First-principles data

GFN1-xTB (tight binding) predicts that 1T-PtS2 [P-3m1, no. 164] (+3.38% shear strain between [1-100] and [0001]) (remark: doubtful: it relaxed to a cell whose proportions differ from the given one's by over 8%) has a lowest q = 0 optical phonon frequency ν_opt (minus sign if imaginary) of -338.9 cm^-1. LDA (VWN) predicts that BaCuInSi2 [I-4m2, no. 119] (on the lattice of BaCuAlSi2) has a N(E) within ~0.2 eV of E_F of 0.212 states/eV per atom. HSE predicts that BaLiCuSi [R3m, no. 160] (on the lattice of BaPdCuSi) has a calculated E_g of 0.00 eV. HSE gives TaRh2Al3 [P4mm, no. 99] (on the lattice of TaAg2Al3) a calculated E_g of 0.00 eV. GGA-PBEsol predicts that NiAgGaAl [F-43m, no. 216] has a lowest q = 0 optical phonon frequency ν_opt (minus sign if imaginary) of 106.3 cm^-1, a λ_e-ph of 0.554 and an electron mean free path λ (300 K) of 7.758 nm. HSE predicts that AuRhCu2 [P4/mmm, no. 123] (remark: doubtful: it relaxed to a cell whose proportions differ from the given one's by over 8%) has a lowest q = 0 optical phonon frequency ν_opt (minus sign if imaginary) of 42.75 cm^-1. PET-MAD-S 1.6 (machine-learned potential) predicts that Rb2AcYTe4 [P2/m] has an average volume per atom of 40.3 Å3/atom. PET-MAD-S 1.6 (machine-learned potential) predicts that NaAlS2 [I-4m2, no. 119] has a lowest q = 0 optical phonon frequency ν_opt (minus sign if imaginary) of 88.41 cm^-1. r²SCAN gives CoMo [Pm-3m, no. 221] (remark: not the ground state) a crystallographic density D_x of 9.552 g/cc, an average distance from each atom to its closest neighbor of 2.596 Å, an a-axis length of 2.997 Å and a mean bond length between the Mo site and its 8 nearest neighbours of 2.596 Å. r2SCAN+D3(BJ)-ATM predicts that Ag4Cl3Br [I-42m] (remark: without LO-TO splitting) has a maximum zone-center phonon frequency (no LO-TO splitting) of 201 cm^-1. HSE predicts that W2OF8 [C2/m, no. 12] (+3.6% biaxial strain in the (001) plane) has a calculated E_g of 1.10 eV. r²SCAN gives CsLiSO4 [F-43m, no. 216] (on the lattice of CsLiSeO4) a static relative permittivity of 8.1. PET-MAD-S 1.6 (machine-learned potential) predicts that B4PAsSb2 [Pmm2] (at 6 GPa) (remark: without LO-TO splitting) has a maximum zone-center phonon frequency (no LO-TO splitting) of 770 cm^-1. WC gives BaCa3Pd [Pm-3m] a formation energy per atom of -0.29 eV per atom. r²SCAN predicts that LaPrPt10 [Immm, no. 71] has a N(E) within ~0.4 eV of E_F of 0.740 states/eV per atom, a spin polarisation in the vicinity of the Fermi level of 14.73 %, a maximum local spin moment of 1.935 μB and an enthalpy of mixing ΔH_mix from the P6/mmm end members PrPt5 and LaPt5 of -1.533 meV/atom. HISS predicts that In3AlN3Sb [P3m1] has an average volume per atom of 17.7 Å3/atom. HSE gives MgZnO2 [P4/mmm, no. 123] a calculated min. direct gap of 4.537 eV. In experiments on MgZnO2 (alloy, P63mc), the band gap is 4.5 eV (film). GGA-PBEsol gives SrHg3Ga [I4mm, no. 107] (on the lattice of SrZn3Ga) a lowest q = 0 optical phonon frequency ν_opt (minus sign if imaginary) of 25.02 cm^-1. r²SCAN gives MgTiPt6 [P4/mmm] an average volume per atom of 15.1 Å3/atom. LAK gives VMoSSe3 [P3m1] (on the lattice of NbMoSSe3) a N(E) within ~0.2 eV of E_F of 0.082 states/eV per atom, a spin polarisation in the vicinity of the Fermi level of 6.82 % and a maximum local spin moment of 1.164 μB. GGA-PBEsol gives InAlO3 [R3m, no. 160] (+1.5% uniaxial strain along [11-20]) a ΔE vs. the undeformed cell of 1.446 meV/atom and a σ (uniaxial, tension positive) of 2.934 GPa. LDA gives BaAu2In [R-3m, no. 166] a N(E) within ~0.2 eV of E_F of 0.527 states/eV per atom and a ⟨v_F⟩ of 6.508 10⁵ m/s. HSEsol predicts that FePt2Ni [P4/mmm, no. 123] (-0.75% uniaxial strain along [001]) has a calculated E_g of 0.00 eV. SevenNet-l3i5 (machine-learned potential) predicts that Sr2Cu3Ge [R-3m, no. 166] has a bulk modulus B of 49 GPa.